Computed values

formula & space group & case & functional & remark & result & experiment \\
\hline
BrCl$_{3}$PdTl$_{2}$ & Amm2 & Te$_{Br}$, on 1 of 4 sublattice sites & r2SCANh & - & theoretical largest gap near E$_{F}$ 0.841 eV; theoretical HOMO-LUMO gap 0.841 eV; net spin magnetization integrated over the cell 1 Bohr magnetons; largest local spin magnetic moment μ$_{spin}$ 0.390 Bohr magnetons & - \\
In$_{2}$La$_{2}$OSc$_{2}$ & I4/mmm & neutral H$_{i}$, 35-atom supercell & DFT (PBEsol) & - & density of electronic states g(E) within roughly 0.4 eV on either side of the Fermi level 0.615 states/eV per atom & - \\
GeRu$_{8}$Si$_{7}$ & P4/mmm & - & LAK & - & density of electronic states g(E) within roughly 0.4 eV on either side of the Fermi level 0.142 states/eV per atom & - \\
CaIrSn$_{3}$ & I4mm & - & PET-OMAD-S (machine-learned potential) & - & average volume per atom 24.6 Å3/atom & - \\
FeMn$_{2}$V$_{3}$(1 1 0) surface & P4/mmm & thickness t = 8.0 Å & DFT (PBEsol) & - & surface energy σ 3.19 J/m2 & - \\
V8N & P42/mnm & - & r2SCAN+D3(BJ) & - & average volume per atom 12.2 Å3/atom & - \\
NbC (niobium(IV) carbide) & P$\bar{6}$m2 & - & HSE06 hybrid DFT & - & average volume per atom 11.4 Å3/atom & NbC (Fm-3m): volume 11.16 Å³/atom (diffraction) \\
Br$_{2}$CY$_{2}$ & R$\bar{3}$m & - & r2SCAN+D3(BJ) & - & unit-cell parameter a 3.749 Å; c-axis length 29.14 Å & a = 3.755, c = 29.125 Å (3-layer polytype) \\
Pt3Cu4 & R3 & Co substituting for Cu (site 1 of 2), 1 in 16 & DFT (PBEsol) & - & density of electronic states g(E) within roughly 0.4 eV on either side of the Fermi level 0.742 states/eV per atom; spin polarisation near the Fermi level -12.30 %; net spin magnetization integrated over the cell 2.556 Bohr magnetons; largest local spin magnetic moment μ$_{spin}$ 1.701 Bohr magnetons & - \\
CaRuFeSi2 & I-4m2 & neutral Ru vacancy, 25-atom cell & HSE06 hybrid DFT & - & spin polarisation near the Fermi level 2.34 %; net spin magnetization integrated over the cell 11.96 Bohr magnetons; largest local spin magnetic moment μ$_{spin}$ 2.780 Bohr magnetons & - \\
CoCuSnBi & P3m1 & neutral Bi interstitial, 36-atom cell & HSEsol & - & density of electronic states g(E) within roughly 0.4 eV on either side of the Fermi level 0.380 states/eV per atom & - \\
Heusler GaNbNi$_{2}$(1 1 0) surface & - & thickness t = 8.4 Å & WC & - & density of electronic states g(E) within roughly 0.2 eV on either side of the Fermi level 0.773 states/eV per atom & - \\
Al$_{3}$In$_{3}$P$_{2}$Sb$_{4}$ & P1 & neutral V$_{Sb}$ (site 3 of 4), pure-element reservoirs, 24-atom supercell & HSE06 hybrid DFT & doubtful: it includes the strain energy of another functional's geometry & defect formation energy 2.65 eV & - \\
Cd$_{2}$S$_{2}$Se$_{3}$TeZn$_{4}$ & Cm & - & PET-MAD-S 1.6 (machine-learned potential) & - & bulk modulus B$_{0}$ 57 GPa & - \\
AlHfIr$_{2}$Sr(1 0 0) surface & I$\bar{4}$m2 & thickness t = 8.5 Å & DFT (PBEsol) & - & density of electronic states g(E) within roughly 0.2 eV on either side of the Fermi level 0.528 states/eV per atom & - \\
HNi$_{2}$ & P$\bar{3}$m1 & - & HSE06 hybrid DFT & - & density of electronic states g(E) within roughly 0.2 eV on either side of the Fermi level 0.356 states/eV per atom; spin polarisation near the Fermi level -57.02 %; largest local spin magnetic moment μ$_{spin}$ 0.804 Bohr magnetons & - \\
ScZn$_{3}$Zr$_{2}$ & P4/mmm & - & vdW-DF & - & density of electronic states g(E) within roughly 0.2 eV on either side of the Fermi level 0.795 states/eV per atom & - \\
Pt$_{4}$Ru$_{5}$(1 0 0) surface & I4/mmm & thickness t = 8.1 Å & HISS & - & density of electronic states g(E) within roughly 0.2 eV on either side of the Fermi level 0.663 states/eV per atom & - \\
AlCa$_{2}$O$_{6}$Ru & Fm$\bar{3}$m & - & DFT (PBEsol) & not the ground state & net spin moment 0.21 μB/atom & - \\
Au2Zn3Sn2 & P63/mmc & In substituting for Sn, 1 in 12 & HSE06 hybrid DFT & - & energy of substitution -0.41 eV & - \\
Pb2CdSSe2 & I4mm & neutral S-on-Cd antisite, 30-atom cell, from the pure elements & r2SCAN+SOC & doubtful: it includes the strain energy of another functional's geometry & defect formation energy 2.72 eV & - \\
AuHf$_{2}$Si$_{2}$ & P4/mbm & - & MACE-MPA-0 (machine-learned potential) & - & formation enthalpy -0.61 eV atom⁻¹ & - \\
Ti6NiBi2 & P31m & neutral Ti vacancy (13-fold site), 27-atom cell & r2SCAN meta-GGA & - & density of electronic states g(E) within roughly 0.4 eV on either side of the Fermi level 1.018 states/eV per atom & - \\
B1 plutonium selenide & - & - & rMS-RPBEl & - & average volume per atom 24.8 Å3/atom & volume 24.05 Å³/atom (diffraction) \\
AlBiS$_{2}$ & R$\bar{3}$m & - & HISS & - & density of electronic states g(E) within roughly 0.2 eV on either side of the Fermi level 0.098 states/eV per atom & - \\
Al$_{2}$Ga$_{2}$NP$_{3}$(11$\bar{2}$0) surface & P3m1 & thickness t = 7.3 Å & r2SCAN meta-GGA & doubtful: it includes the strain energy of another functional's geometry & surface energy σ 0.51 J/m2 & - \\
Pb$_{5}$S$_{3}$SeTe & Imm2 & - & r2SCAN meta-GGA & - & unit-cell parameter a 4.321 Å; b lattice parameter 6.167 Å; c-axis length 21.66 Å; density ρ 7.703 g/cm^3; average nearest-neighbour interatomic distance 3.002 Å; minimum nearest-neighbour distance 2.948 Å & - \\
MgSe$_{3}$TeZn$_{3}$ & R3m & - & rMS-RPBEl & doubtful: it includes the strain energy of another functional's geometry & formation enthalpy -0.70 eV atom⁻¹ & - \\
scheelite scandium orthovanadate & - & - & RS-DDH & - & theoretical largest gap near E$_{F}$ 4.179 eV; theoretical HOMO-LUMO gap 4.179 eV & ScVO4 (I41/amd): optical gap 3.49 eV (77 K, lowest band of the luminescence excitation spectrum) \\
Cd$_{4}$S$_{3}$Te & Cm & - & DFT (PBEsol) & - & average volume per atom 26.9 Å3/atom & - \\
Al$_{5}$Rh$_{6}$Ti(0 1 0) surface & Cmmm & thickness t = 12.6 Å & PET-MAD-S 1.6 (machine-learned potential) & - & surface energy σ 1.81 J/m2 & - \\
BaNiO3 & P63mc & Zr substituting for Ba, 1 in 6 & TASK & - & net spin magnetization integrated over the cell 1.989 Bohr magnetons; largest local spin magnetic moment μ$_{spin}$ 0.613 Bohr magnetons & - \\